HSE predicts that the (10-10) surface plane of intermetallic Ba6NiAu [P-31c] (13.3 Å film) has a work function of 2.33 eV. r²SCAN gives the rhodium antimonide RhSb2 [P21/c] a volume of 22.2 Å³/atom. In experiments on it, the volume is 21.58 Å³/atom (diffraction). TM gives a neutral aluminum-on-nickel antisite defect in intermetallic Co2NiAgAl4 [Cmmm] (32-atom cell) a density of states within about 0.4 eV of the Fermi level of 0.483 states/eV per atom. SCAN gives the (11-20) surface plane of magnesium oxide MgO [P63mc] (4.9 Å film) an electron affinity of 2.37 eV. When MgO (Fm-3m) is measured, the electron affinity is 1 eV. GGA-PBEsol predicts that the iron palladium phosphide FePdP [P4/nmm] has a density of states within about 0.4 eV of the Fermi level of 0.955 states/eV per atom. HSE gives a germanium dopant on an arsenic site in barium arsenide Ba2As [Pnma] (1 in 8) a density of states within about 0.4 eV of the Fermi level of 0.602 states/eV per atom. r²SCAN gives the (10-10) surface of Hf2ZrMo3N6 [P-62m] (13.2 Å film) a theoretical band gap of 0.00 eV. r²SCAN predicts that a neutral aluminum-on-manganese antisite defect (next to 8 Al and 6 Mn) in intermetallic Mn3FeAl4 [P4/mmm] (32-atom cell) (remark: doubtful) has a density of states within about 0.4 eV of the Fermi level of 0.623 states/eV per atom, a spin polarisation near the Fermi level of -33.34 %, a net spin moment of the cell of 28.41 μB and a largest spin moment on one atom of 2.904 μB. HSEsol gives a neutral zinc vacancy (site 1 of 4) in intermetallic YPd4Zn8 [C2/m] (26-atom cell) a density of states within about 0.4 eV of the Fermi level of 0.360 states/eV per atom. r²SCAN predicts that Hg substituting for Al in Ir7Al [Fm-3m] (1 in 4) has a substitution energy of 3.74 eV. DFT-LDA predicts that CdHgZn2Se4 [Pm] has a volume of 24.4 Å³/atom. GGA-PBEsol predicts that the silver tin antimonide Ag6SnSb [P4/mmm] has a density of states within about 0.4 eV of the Fermi level of 0.278 states/eV per atom. DFT-LDA gives a neutral lithium interstitial in lithium nickel copper oxide Li2NiCuO4 [P2/m] (32-atom cell, from the pure elements) (remark: doubtful: it includes the strain energy of another functional's geometry) a formation energy of -2.16 eV. r²SCAN predicts that the (10-10) surface plane of magnesium silver chloride MgAgCl3 [P-31m] (17.0 Å film) has an electron affinity of 3.93 eV. HSE predicts that the (001) surface plane of intermetallic Ag8In [I4/mmm] (8.3 Å film) has a density of states within about 0.2 eV of the Fermi level of 0.302 states/eV per atom. DFT-LDA predicts that the (100) surface plane of gold gallium selenide AuGaSe2 [Pna21] (10.1 Å film) has an ionization energy of 5.59 eV. HISS predicts that the (010) surface plane of barium strontium tantalum oxide Ba2SrTaO6 [C2/m] (12.1 Å film) (remark: doubtful: it includes the strain energy of another functional's geometry) has a surface energy of 0.89 J/m2. optB88-vdW gives Ti2Rh3Cu [P-3m1] a density of states within about 0.4 eV of the Fermi level of 0.457 states/eV per atom. GGA-PBEsol gives γ-Ti3O5 a density of states within about 0.4 eV of the Fermi level of 0.695 states/eV per atom. GGA-PBEsol gives the (110) surface plane of GaAlNAs [P2221] (10.7 Å film) (remark: doubtful) a work function of 4.75 eV. PET-OMAD-S (machine-learned potential) gives Pd8Ag [I4/mmm] an elastic constant C44 of 66.04 GPa, a Poisson's ratio (Hill average) of 0.402, a longitudinal speed of sound in a polycrystal of 4.457 km/s, a transverse speed of sound in a polycrystal of 1.805 km/s and an elastic Debye temperature of 248.3 K. HSE predicts that a scandium dopant on a calcium site (site 3 of 3) in ordered Sr0.25Ca0.75Cu [P3m1] (1 in 12) has a density of states within about 0.4 eV of the Fermi level of 0.534 states/eV per atom. HSE predicts that a neutral selenium-on-mercury antisite defect in HgGa2Se3Te [P1] (35-atom cell) has a theoretical widest gap near the Fermi level of 1.708 eV and a theoretical gap between filled and empty levels of 1.708 eV. r²SCAN gives the (010) surface plane of intermetallic Ti6VRh5 [Cmmm] (12.9 Å film) a mean distance to the nearest neighbour of 2.593 Å, a distance between the film's outermost nuclei of 10.89 Å and a shortest distance between two atoms of 2.519 Å. HSE gives stannite Cu2ZnGeS4 [I-42m] a lattice constant a of 5.308 Å and a lattice constant c of 10.73 Å. Measurements on it find a = 5.34 Å. PET-OMat-S+D3(BJ) (machine-learned potential) gives a neutral gallium vacancy (site 1 of 8) in ordered GaSe0.375S0.625 [P1] (32-atom cell, from the pure elements) a formation energy of 3.09 eV. HSE predicts that the (001) surface plane of GeSi5 [P2/c] (16.4 Å film, hydrogen-capped) (remark: doubtful: the cell's symmetry or starting geometry may have kept it from a lower structure) has an electron affinity of 3.73 eV. rVV10 predicts that a neutral S vacancy (site 4 of 10) in Ta3NbMoS10 [R3m] (45-atom cell, from the pure elements) has a formation energy of 2.85 eV. r²SCAN predicts that a hafnium dopant on a barium site (6-fold site) in barium cobalt oxide Ba5Co5O14 [P-3m1] (1 in 5) (remark: doubtful) has a substitution energy of -2.36 eV. r²SCAN predicts that a neutral fluorine vacancy in CaRhAsF [P4/nmm] (32-atom cell, from the pure elements) has a formation energy of 6.27 eV. HSE gives the (100) surface of LaPtBN [P4/nmm] (9.5 Å film) a theoretical band gap of 0.00 eV. When bulk LaPtBN (P4/nmm) is measured, the band gap is 0 eV (a metal, no gap). HSE gives Ga4AlBAs4Sb2 [Cm] a formation energy of -0.27 eV/atom.